Calculated properties

Y2InAl in Amm2 by GGA-PBEsol -> volume 26 Å³ per atom
Be<sub>2</sub>SnGeAs<sub>4</sub> in I-4 by WC -> volume 21 Å³ per atom
HgNi in Pm-3m, -0.75% (001) biaxial strain by GGA-PBEsol -> volume 15 Å³ per atom; vs lab value: unstrained HgNi (P4/mmm): volume = 13.98 Å³/atom (diffraction)
ZrPd<sub>2</sub>Cu in I4/mmm by HISS -> volume 15 Å³ per atom
NbCo<sub>3</sub>Al<sub>2</sub> in P4/mmm by r2SCAN+rVV10 -> volume 12 Å³ per atom
V<sub>3</sub>ZrS<sub>5</sub>Te<sub>3</sub> in P3m1 by r2SCAN+D3(BJ) -> volume 22 Å³ per atom
BaCaF2 in R-3m by PET-MAD-S 1.6 (machine-learned potential) -> volume 27 Å³ per atom
ScYN<sub>2</sub> in Pmmm by GGA-PBEsol -> volume 13 Å³ per atom
ordered Al<sub>0.5</sub>Ga<sub>0.5</sub>Sb in P3m1, 3:3 superlattice by GGA-PBEsol -> volume 29 Å³ per atom
Ge<sub>3</sub>SSe<sub>2</sub> in C2/c by PET-OMAD-S (machine-learned potential) -> volume 21 Å³ per atom
Nb<sub>2</sub>IrPd in P4/mmm by WC -> volume 16 Å³ per atom
La<sub>2</sub>Br<sub>4</sub>ICl in Amm2, under 2 GPa pressure by GGA-PBEsol -> volume 29 Å³ per atom
AuPSeS in P1 by r2SCAN+D3(BJ) -> volume 23 Å³ per atom
CsCaSbBr<sub>6</sub> in P312 by r2SCAN meta-GGA -> volume 43 Å³ per atom
Na<sub>2</sub>Te<sub>5</sub> in C2/m by GGA-PBEsol -> volume 32 Å³ per atom
Mg2SnHg3Se3Te3 in Cm by HISS -> volume 32 Å³ per atom
NiAs-type ScTe in P63/mmc, +2% uniaxial strain along [1-100] by r2SCAN meta-GGA -> volume 26 Å³ per atom
Li<sub>3</sub>VO<sub>4</sub> (lithium orthovanadate) in I-42m by GAM -> volume 11 Å³ per atom; vs lab value: Li3VO4 (Pmn21): volume = 10.65 Å³/atom (diffraction)
CoNiAg in I4mm by HSE06 hybrid DFT (remark: doubtful: the cell isn't fully relaxed) -> volume 14 Å³ per atom
PbSn<sub>2</sub>Te<sub>3</sub> in P-3m1 by PET-OMAD-S (machine-learned potential) -> volume 32 Å³ per atom
BaPdCuGa in R3m by TM -> volume 23 Å³ per atom
Pb<sub>4</sub>SSe<sub>2</sub>Te in P2/m by BEEF-vdW -> volume 32 Å³ per atom
Al<sub>3</sub>InP<sub>3</sub>Sb in Pmm2 by r2SCAN meta-GGA -> volume 24 Å³ per atom
PrIrPt in Imma by SevenNet-l3i5 (machine-learned potential) -> volume 20 Å³ per atom
PdCuNiSn<sub>2</sub> in P3m1 by HISS -> volume 17 Å³ per atom
Mg<sub>6</sub>Ir<sub>2</sub>Cu in P-3m1 by r2SCAN meta-GGA -> volume 16 Å³ per atom
RuCoAl in Cmcm, +0.8% (001) biaxial strain by r2SCAN+rVV10 -> volume 13 Å³ per atom
Ge3SeTe2 in P3m1 by PET-OMat-S (machine-learned potential) -> volume 27 Å³ per atom
Ag2AlGaS4 in I-4 by WC -> volume 21 Å³ per atom
Cd<sub>5</sub>ZnSTe<sub>5</sub> in P3m1 by PET-OMat-S (machine-learned potential) -> volume 33 Å³ per atom
MgSc<sub>2</sub>O<sub>4</sub> in Cmce by r2SCAN meta-GGA -> volume 11 Å³ per atom
NbTiAl in Imma by GGA-PBEsol -> volume 16 Å³ per atom